Computed values

| Formula | Symmetry | System | Functional | Remark | Result | experimental value |
|---|---|---|---|---|---|---|
| Sn3NaK3Se8 | P4/nbm | at the r2SCAN+rVV10 geometry | HSE06 | - | computed energy gap 2.40 eV | Sn3NaK3Se8 (tetragonal): band gap 2.2 eV |
| orthorhombic Sb2Se3 | - | - | r²SCANh | - | formation energy per atom -0.29 eV per atom | formation enthalpy -0.2645 eV/atom (orthorhombic, 298 K) |
| MoNa2O4 | Fd-3m | - | r²SCAN0 | - | volume 13.1 A^3/atom | volume 13.50 Å³/atom (298 K, diffraction) |
| half-Heusler ZrCoSb | F-43m | - | vdW-DF-cx | - | formation energy per atom -0.79 eV per atom | - |
| GaTi2N | P63/mmc | - | LDA | - | elastic constant C33 316 GPa; elastic constant C44 136 GPa; elastic constant C66 122 GPa | - |
| t-Na3SbS4 | - | - | r²SCANh | - | lattice parameter a 7.126 Å; cell parameter along the c axis 7.338 Å | a = 7.145, c = 7.277 Å (tetragonal) |
| SbAs | R3m | at the r2SCAN+rVV10 geometry | HSE06 with spin-orbit coupling | - | computed energy gap 0.00 eV | band gap 0 eV (metallic, no gap) |
| NaScSe2O6 | Pnma | - | PBE0 | - | volume 14.5 A^3/atom | volume 14.24 Å³/atom (298 K, diffraction) |
| LuSi | Cmcm | - | optB88-vdW | - | volume 20.0 A^3/atom | - |
| delafossite GaCuO2 | R-3m | - | LAK | - | lattice parameter a 3.014 Å; cell parameter along the c axis 17.341 Å | a = 2.97, c = 17.17 Å (3-layer polytype, powder) |
| terbium iron garnet (Fe5Tb3O12) | - | - | vdW-DF-cx | - | volume 11.7 A^3/atom | volume 12.02 Å³/atom (diffraction) |
| YAu2 | I4/mmm | - | BLYP | - | lattice parameter a 3.849 Å; cell parameter along the c axis 9.181 Å | a = 3.691, c = 8.959 Å (MoSi2 type) |
| Ru2Ge3 | P-4c2 | - | revTPSS | - | computed minimum direct energy gap 0.33 eV | band gap 0.34 eV (tetragonal (high-temperature), high-temperature phase, from resistivity, resistivity vs temperature) |
| monoclinic GeP | C2/m | at the r2SCAN+rVV10 geometry | G₀W₀@r²SCAN, plus r²SCAN's shift by spin-orbit coupling | - | computed energy gap 1.21 eV | band gap 0.9 eV |
| YbTe | Fm-3m | - | revPBE+D3 | without LO-TO splitting | ω_max(Γ) 131 cm^-1 | zone-centre TO phonon 98 cm⁻¹ (IR) |
| ZnEu2Ge2OS6 | P-421m | - | r2SCAN | - | net spin moment 1.17 Bohr magnetons per atom | - |
| W5B21 | P63/m | - | B3LYP | - | lattice parameter a 8.979 Å; cell parameter along the c axis 6.413 Å | - |
| Heusler Rh2CuSn | Fm-3m | - | LAK | - | volume 15.4 A^3/atom | volume 14.51 Å³/atom (diffraction) |
| 2H-WSe2 | P63/mmc | - | HSE06 | - | formation energy per atom -0.63 eV per atom | formation enthalpy -185.5 kJ/mol (powder, 298.15 K, fluorine combustion calorimetry) |
| U3Si | I4/mcm | - | PBE | - | lattice parameter a 6.009 Å; cell parameter along the c axis 8.522 Å | a = 6.029, c = 8.696 Å (tI16) |
| TaGa3Sr3Si2O14 | P321 | - | PBE | - | computed minimum direct energy gap 3.95 eV | - |
| cubic SrF2 | Fm-3m | - | HSEsol | - | computed energy gap 9.06 eV | - |
| β-CrK2O4 | - | - | HSEsol | - | volume 16.2 A^3/atom | volume 16.84 Å³/atom (diffraction) |
| NaMnF3 | Pnma | - | optB86b-vdW | - | isotropic shear modulus 26.2 GPa; polycrystalline Young's modulus E 69.3 GPa; ν (polycrystalline) 0.321; elastic constant C11 118 GPa; elastic constant C12 44.8 GPa; elastic constant C13 54.0 GPa | - |